Calculated properties

With HSEsol, we obtain for cubic rubidium tetrahydroborate [#216] a computed lowest direct bandgap of 7.28 eV.
Calculations on A15 V3Ir with B3LYP yield a volume per atom of 14 Å³/atom. Measurements on it find a volume of 13.70 Å³/atom (diffraction).
With HISS, we obtain for o-silicon monophosphide (geometry from r2SCAN plus rVV10 nonlocal correlation) a computed lowest direct bandgap of 2.29 eV. Measurements on it find a band gap of 1.71 eV.
With AM05, we obtain for BaMn2As2 [I4/mmm] (remark: in its own antiferromagnetic order) a magnetic moment of 0.0 μ_B/atom.
With SCAN, we obtain for Pb2V2O5(SeO3)2 [P-1] a volume per atom of 14 Å³/atom. In experiments on it, the volume is 14.04 Å³/atom (293 K, diffraction).
Calculations on Ba4B11O20F [#36] with r2SCAN meta-GGA yield an E_f of -2.9 eV per atom.
Calculations on zinc-blende mercuric selenide with BEEF-vdW yield a speed of sound for longitudinal waves of 2.67 km/s, a transverse sound speed cT of 1.26 km/s and a characteristic Debye temperature Θ of 130 K. As measured, it has a Debye temperature of 151 K (zincblende, from elastic constants, low-temperature limit).
With HSE06 with spin-orbit coupling, we obtain for rock-salt calcium monotelluride [#225] (geometry from r2SCAN plus rVV10 nonlocal correlation) a computed energy band gap of 2.0 eV. Measurements on it find an optical gap of 4.1 eV.
With HSE06 hybrid DFT, we obtain for cubic boron monoarsenide a cell parameter a of 4.772 Å. In the lab, it shows a = 4.777 Å.
Calculations on zinc-blende ZnSe [F-43m] with LAK yield a transverse optical phonon frequency at the Γ point of 199 1/cm. When ZnSe (F-43m) is measured, the zone-centre TO phonon is 205 cm⁻¹ (zincblende, single crystal, 300 K, Raman scattering).
Calculations on bcc vanadium metal with HSE06+D3 yield a magnetic moment of 0.7 μ_B/atom.
With B3LYP, we obtain for orthorhombic palladium diselenide (remark: it relaxed far from the starting structure) an ω_max(Γ) with LO-TO splitting of 269 1/cm.
With HSE06 hybrid DFT, we obtain for karrooite (magnesium dititanate) a volume per atom of 11 Å³/atom. As measured, MgTi2O5 (Cmcm) has a volume of 11.37 Å³/atom (diffraction).
Calculations on Nb2AlC MAX phase with BEEF-vdW yield an E_f of -0.5 eV per atom.
Calculations on K2CuNbS4 [#70] with HSE06+D3 yield a computed energy band gap of 3.0 eV.
With DFT (PBE), we obtain for Mn2Mo3O8 [P63mc] a magnetic moment of 0.0 μ_B/atom.
Calculations on A15 V3Ge [#223] with DFT-LDA yield a c33 of 242 GPa, a c44 of 60.7 GPa and a c66 of 60.7 GPa. When it is measured, the C44 is 70 GPa (A15).
With HSEsol, we obtain for rubidium hexafluorozirconate (Rb2ZrF6) [#164] a volume per atom of 17 Å³/atom. In the lab, it shows a volume of 17.60 Å³/atom (diffraction).
With an optimally tuned hybrid with spin-orbit coupling, we obtain for palladium(II) iodate (Pd(IO3)2) [#61] (geometry from r2SCAN plus rVV10 nonlocal correlation) a computed energy band gap of 3.4 eV.
With r2SCAN meta-GGA, we obtain for Co2TiSi [Fm-3m] a magnetic moment of 0.5 μ_B/atom. Experiment gives Co2TiSi (Fm-3m) a saturation moment per atom of 0.4725 μB (polycrystal, 2 K, SQUID-VSM saturation magnetization).
With SCAN, we obtain for TeCl4 [C2/c] an E_f of -0.8 eV per atom. Experiment gives it a formation enthalpy of -326.4 kJ/mol (298 K).
With rev-vdW-DF2, we obtain for α-NaFeO2-type KBiSe2 a volume per atom of 30 Å³/atom. As measured, it has a volume of 30.22 Å³/atom (298 K, diffraction).
Calculations on wurtzite InN [P63mc] with vdW-DF2 yield a K0 of 101 GPa. Measurements on it find a bulk modulus of 126 GPa (powder).
Calculations on MgCu2-type TmPt2 with rev-vdW-DF2 (remark: 4f moments left out) yield a magnetic moment of 0.0 μ_B/atom.
Calculations on Cs2HgSn3Se8 [#19] with BLYP (remark: it relaxed far from the starting structure) yield a computed energy band gap of 1.2 eV. Experimentally, it has a band gap of 1.96 eV (orthorhombic).
With HSE06 hybrid DFT, we obtain for zirconium nickel stannide half-Heusler (using the r²SCAN-relaxed structure) a computed energy band gap of 0.6 eV. Measurements on ZrNiSn (F-43m) find a band gap of 0.46 eV (activation of high-temperature resistivity).
With DFT (PBEsol), we obtain for Zn2Mo3O8 [P63mc] a volume per atom of 11 Å³/atom. In experiments on it, the volume is 10.94 Å³/atom (diffraction).
Calculations on TbPO4 [I41/amd] with r2SCAN meta-GGA yield a c33 of 381 GPa, a c44 of 75.0 GPa and a c66 of 16.6 GPa.
Calculations on YMnO3 [P63cm] with HSE06 hybrid DFT yield a computed energy band gap of 2.6 eV. Experiment gives it an optical gap of 1.35 eV (powder, absorption edge).
Calculations on calcium acetylide (CaC2) [#139] with BLYP yield a volume per atom of 17 Å³/atom. Experimentally, CaC2 (P-1) has a volume of 16.32 Å³/atom (diffraction).
Calculations on Tl4Nb2S11 [#2] (geometry from r2SCAN plus rVV10 nonlocal correlation) with HLE17 yield a computed lowest direct bandgap of 1.38 eV.
With DFT-LDA, we obtain for hcp thulium a K0 of 50 GPa. Experimentally, it has a bulk modulus of 44.5 GPa (hcp, 300 K, adiabatic).